{"formula": "HfNbN₂", "sg": "P-6m2", "xc": "r2SCAN", "remark": "without LO-TO splitting", "highest zone-center phonon [cm⁻¹]": 597}
{"formula": "rock-salt MgSe", "xc": "PBEsol", "remark": "without LO-TO splitting", "highest zone-center phonon [cm⁻¹]": 190}
{"formula": "TaWMoC₂", "sg": "R3m", "xc": "PBEsol", "remark": "without LO-TO splitting", "highest zone-center phonon [cm⁻¹]": 666}
{"formula": "CaC₂", "sg": "I4/mmm", "case": "P = 10 GPa", "lab value": "CaC2 (I4/mmm) at ambient pressure: highest zone-centre phonon = 1864 cm⁻¹ (powder, Raman at room temperature)", "xc": "PBEsol", "remark": "without LO-TO splitting", "highest zone-center phonon [cm⁻¹]": 1886}
{"formula": "hexagonal La₂O₂S", "sg": "P-3m1", "xc": "PBEsol", "remark": "without LO-TO splitting", "highest zone-center phonon [cm⁻¹]": 404}
{"formula": "C", "sg": "Fd-3m", "case": "at 12 GPa", "lab value": "C (diamond, Fd-3m) at ambient pressure: highest zone-centre phonon = 1332 cm⁻¹ (single crystal, Raman)", "xc": "PBEsol", "remark": "without LO-TO splitting", "highest zone-center phonon [cm⁻¹]": 1343}
{"formula": "Ta₂Mo₃", "sg": "R-3m", "xc": "PBEsol", "remark": "without LO-TO splitting", "highest zone-center phonon [cm⁻¹]": 242}
{"formula": "β-SiC", "case": "+1.8% [001]/[110] shear strain", "lab value": "unstrained SiC (3C (zinc blende), F-43m): highest zone-centre phonon = 797.5 cm⁻¹ (292 K, FTIR reflectance)", "xc": "PBEsol", "remark": "without LO-TO splitting", "highest zone-center phonon [cm⁻¹]": 796}
{"formula": "theta-TaN", "xc": "PBEsol", "remark": "without LO-TO splitting", "highest zone-center phonon [cm⁻¹]": 554}
{"formula": "B2 RuAl", "case": "P = 5 GPa", "xc": "r2SCAN", "remark": "without LO-TO splitting", "highest zone-center phonon [cm⁻¹]": 337}
{"formula": "CsCl-type MgLa", "case": "+1% [001] uniaxial strain", "xc": "LDA", "remark": "without LO-TO splitting", "highest zone-center phonon [cm⁻¹]": 208}
{"formula": "TiSiO₄", "sg": "F-43m", "xc": "rigid-ion Morse (force field)", "remark": "without LO-TO splitting", "highest zone-center phonon [cm⁻¹]": 1057}